With HSE06@PBE, we obtain for Sr2AlTaO6 [P4/mmm] (-1% uniaxial strain along [100]) a computed band gap Eg of 3.02 eV. Calculations on ceric oxide (CeO₂) [I4₁/amd] with LDA (remark: without LO-TO splitting) yield a highest optical phonon frequency at Γ of 483 cm⁻¹. In the lab, CeO2 (cubic fluorite, Fm-3m) shows a highest zone-centre phonon of 464 cm⁻¹ (ceramic, 300 K, Raman scattering). Calculations on PdPtSi₂ [P2₁/m] (uniaxial [010] strain of -0.5%) with PET-OMat-S (machine-learned potential) yield an atomic volume of 15.2 Å³/atom. Calculations on Ba₂SrHf₃O₉ [Cmmm] with r2SCAN yield a computed band gap Eg of 4.24 eV. With PBE, we obtain for rhombohedral BiFeO3 [R3c] (at 10 GPa) a computed lowest direct bandgap of 0.843 eV. With LDA, we obtain for diniobium pentoxide (Nb₂O₅) [Pbam] (remark: doubtful: it includes the strain energy of another functional's geometry) a ΔHf of -2.94 eV atom⁻¹. In the lab, Nb2O5 (phase not stated) shows a formation enthalpy of -455.2 kcal/mol (298 K, combustion calorimetry). Calculations on TiMoSSe₃ [P3m1] (lattice fixed to that of WMoSSe₃) with PBE+D3(BJ) yield an average nearest-neighbor distance of 2.483 Å and an avg. NN distance at the Ti site (6 neighbors) of 2.518 Å. With GFN1-xTB (tight binding), we obtain for NbWMo₂S₈ [Cm] (at 4.5 GPa) a density of states within about 0.4 eV of the Fermi energy of 0.312 states/eV per atom. Calculations on ZrTa₄C₅ [R3̄m] (at 5 GPa) with PBE yield an atomic volume of 11.4 Å³/atom. Calculations on CaGaScN₂ [R3m] with PET-MAD-S 1.6 (machine-learned potential) yield a ΔHf of -1.17 eV atom⁻¹. With revTPSS, we obtain for Ta₂W₃N₅ [Cm] (-1.5% biaxial strain parallel to (010)) a density of states within about 0.2 eV of the Fermi energy of 0.423 states/eV per atom. With GFN1-xTB (tight binding), we obtain for HfSi5N8 [R-3m] a computed band gap Eg of 1.51 eV. With MACE-MPA-0+D3(BJ) (machine-learned potential), we obtain for CuMn2BiTe4 [Cm] (+4.5% biaxial strain in the (010) plane) (remark: doubtful: it relaxed to a cell whose proportions differ from the given one's by over 8%) a half-trace of the in-plane stress tensor (compression negative) of 0.311 GPa. With PBE+D3(BJ), we obtain for BiVS₄ [P2/m] (uniaxial [010] strain of +1.5%) (remark: doubtful) a near-EF spin polarization of 37.98 %. Calculations on TaNbO5 [Pmn21] with PBE yield an atomic volume of 14.2 Å³/atom. Calculations on ZrNiSi2 [Pmn21] (+1.5% uniaxial strain along [001]) with PBE yield a lattice parameter a of 3.865 Å, a lattice parameter b of 5.691 Å, a unit-cell parameter c of 5.306 Å, a mass per unit volume of 5.865 g cm⁻³, an average nearest-neighbor distance of 2.463 Å and a d_min(Ni–first shell) of 2.356 Å.